We ran HSE06 on Zn in Fm-3m and found that its volume per atom is 15.2 Å^3/atom. Experimentally, Zn (P63/mmc) has a volume of 15.21 Å³/atom (diffraction).
We ran r2SCAN+D3(BJ) on monoclinic CdBiSbF8 in #8 and found that its volume per atom is 15.3 Å^3/atom.
We ran PBEsol on monoclinic Ga4NPAs2 in #6 (remark: without LO-TO splitting) and found that its highest phonon wavenumber at q = 0 (without LO–TO splitting) is 550 cm^-1.
We ran r2SCAN on orthorhombic Al3NPAs in #44 (+1% uniaxial strain along [010]) and found that its strain energy is 0.808 meV atom⁻¹ and its σ (uniaxial, tension positive) is 1.528 GPa.
When tetragonal TiCuSiP in #129 is calculated with PBEsol+DMFT, the largest long-lived d-shell local moment in the paramagnetic state is 0.000 μB, the largest instantaneous d-shell moment m_inst is 1.616 μB and the quasiparticle mass enhancement is 1.088.
When tetragonal B2NAs in #115 (at 2.5 GPa) is calculated with ωB97X, the calculated E_gap is 5.59 eV.
When tetragonal Ta2MoCo in #123 is calculated with EAM (force field), the volume per atom is 15.6 Å^3/atom.
When tetragonal Al2PSb in #115 (+1% biaxial strain in the (110) plane) is calculated with MACE-MPA-0 (machine-learned potential), the strain energy is 1.513 meV atom⁻¹ and the ⟨σ_∥⟩ (tension positive) is 0.966 GPa.
When tetragonal V2Si in #140 is calculated with HSE03, the bulk modulus B is 206 GPa.
When Mg2LiCuV2O8 in Amm2 is calculated with PET-MAD-S 1.6 (machine-learned potential), the shear sound speed (polycrystalline) is 3.888 km s⁻¹ and the elastic Debye temperature θ_D is 582.8 K.
When Ru2CuAl3 in Pm (on the lattice of Ag2CuAl3) is calculated with r2SCAN, the mean nearest-neighbour distance is 2.612 Å and the average distance from the Ru site to its 12 nearest neighbors is 2.782 Å.
We ran PBEsol on monoclinic Ge2STe in #8 (-0.5% biaxial strain in the (001) plane) and found that its distance from Te to its farthest first-shell neighbor is 3.099 Å and its strain component in the direction normal to (001) is 0.389 %.